Calculated properties

1. Pt5InAs (space group P4/mmm): PET-OMat-S (machine-learned potential) volume 16.8 Å³ per atom
2. B2 AlIr (space group Pm-3m): DFT (PBEsol) volume 13.4 Å³ per atom
3. rhombohedral Bi (space group R-3m), -1% biaxial strain parallel to (0001): PET-OMat-S (machine-learned potential) volume 36.3 Å³ per atom [experiment: unstrained Bi (R-3m): volume 35.38 Å³/atom (diffraction)]
4. B2 CoFe (space group Pm-3m): PET-OMat-S (machine-learned potential) volume 11.5 Å³ per atom [experiment: volume 11.66 Å³/atom (diffraction)]